formula & space group & system & method & remark & computed minimum direct energy gap [eV] & measured \\
\hline
BInP$_2$ & P$\bar{4}$m2 & - & r²SCAN & - & 0.701 & - \\
wurtzite BeS & P6$_3$mc & - & r²SCAN & - & 5.656 & - \\
ordered ZnS$_{0.5}$Se$_{0.5}$ & P$\bar{4}$m2 & (001) biaxial strain, ε = -2% & r2SCAN+rVV10 & - & 2.161 & - \\
zinc-blende OZn & - & under uniaxial strain of -1% in the [001] direction & GW (G₀W₀@PBE) & - & 1.792 & unstrained OZn (zinc blende, F-43m): band gap = 3.27 eV \\
InN$_3$ScY & P3m1 & - & PBEsol0 & - & 3.854 & - \\
Al$_2$InN$_3$ & P3m1 & (0001) biaxial strain, ε = +3% & r2SCAN+rVV10 & - & 1.639 & - \\
rock-salt SSr & Fm$\bar{3}$m & pressurized to 4 GPa & r²SCAN & - & 3.289 & SSr (NaCl type, Fm-3m) at ambient pressure: smallest direct gap = 4.83 eV (single crystal, 2 K, direct gap at X point) \\
ordered Ga$_{0.5}$Al$_{0.5}$N & R3m & +1% strain along the [1$\bar{1}$00] axis, no transverse cell relaxation & mBJ & - & 3.653 & - \\
ordered Mg$_{0.5}$Zn$_{0.5}$O & P3m1 & - & DFT-LDA & - & 1.646 & Mg0.5Zn0.5O (alloy, P63mc): band gap = 4.5 eV (film) \\
cuprite (Cu$_2$O) & - & under uniaxial strain of +1.5% in the [001] direction & GGA-PBEsol & - & 0.528 & unstrained Cu2O (cuprite, Pn-3m): band gap = 2.2 eV \\
cubic BP & - & (001) biaxial strain, ε = +3% & GW (G₀W₀@PBE) & - & 3.845 & BP (F-43m): smallest direct gap = 4.25 eV (film, photo- and electroreflectance) \\
iron pyrite (FeS$_2$) & - & pressurized to 20 GPa & HSE & - & 1.715 & - \\
B1 FNa & - & (001) biaxial strain, ε = -0.5% & HSE06@PBE & - & 8.486 & unstrained FNa (Fm-3m): band gap = 11.5 eV (approximate value) \\
cubic AlAs & - & under uniaxial strain of -1% in the [111] direction & GW (G₀W₀@PBE) & - & 2.960 & unstrained AlAs (F-43m): smallest direct gap = 3.1 eV \\
MgHgS2 & P-4m2 & -2% biaxial strain in the (001) plane & HSE06@PBE & - & 2.127 & - \\
antifluorite Na2S & Fm-3m & -1% biaxial strain in the (001) plane & GGA-PBEsol & - & 2.466 & - \\
alpha-GeTe & R3m & -1% biaxial strain in the (0001) plane & B3LYP & - & 1.627 & - \\
AlPO4 & I-4 & at 12 GPa & HSE06@PBE & - & 8.640 & - \\
cubic F$_2$Sr & - & (001) biaxial strain, ε = -0.8% & GGA-PBEsol & - & 6.971 & - \\
calcite CCaO$_3$ & - & under uniaxial strain of +1.5% in the [0001] direction & DFT-LDA & - & 5.034 & - \\
Mg2Si & Fm-3m & -2.4% uniaxial strain along [111] & r²SCAN & - & 2.353 & unstrained Mg2Si (Fm-3m): smallest direct gap = 2.17 eV (roughly, at 77 K, by reflectivity) \\
ZrPtGe & F-43m & at 6 GPa & HSE06@PBE & - & 2.496 & - \\
OsS$_2$ & Pa$\bar{3}$ & in the FeS$_2$ lattice & HSEsol & doubtful: the step to a band edge, which was taken from another method's bands, may not hold here & 1.214 & - \\
F$_6$NaP & Fm$\bar{3}$m & +4.5% biaxial strain in (001), no Poisson relaxation & GGA-PBEsol & - & 6.905 & - \\
rock-salt BaSe & - & under uniaxial strain of -0.5% in the [110] direction & GW (G₀W₀@PBE) & - & 3.303 & unstrained BaSe (NaCl structure, Fm-3m): smallest direct gap = 3.66 eV (2 K, at X) \\
AlGaN$_3$Sc & I4mm & - & GGA-PBEsol & - & 0.716 & - \\
zinc-blende SZn & F$\bar{4}$3m & +2% biaxial strain in (001), no Poisson relaxation & GLLB-SC & - & 3.480 & unstrained SZn (zincblende, F-43m): band gap = 3.66 eV (300 K, direct) \\
parascandolaite (F$_3$KMg) & - & - & HSE & - & 9.834 & - \\
rock-salt BaS & - & (001) biaxial strain, ε = +1% & GGA-PBE & - & 2.269 & unstrained BaS (NaCl structure, Fm-3m): smallest direct gap = 3.94 eV (2 K, at X) \\
Cs2SiF6 & Fm-3m & - & GGA-PBEsol & - & 7.223 & - \\
ordered Sc$_{0.5}$Al$_{0.5}$N & P3m1 & (0001) biaxial strain, ε = -1.2% & GW (G₀W₀@PBE) & - & 4.436 & - \\
GaAl2P2Sb & P3m1 & +2% uniaxial strain along [0001] & DFT-LDA & doubtful: the gap is so narrow that the bands may be crossed or inverted & 0.419 & - \\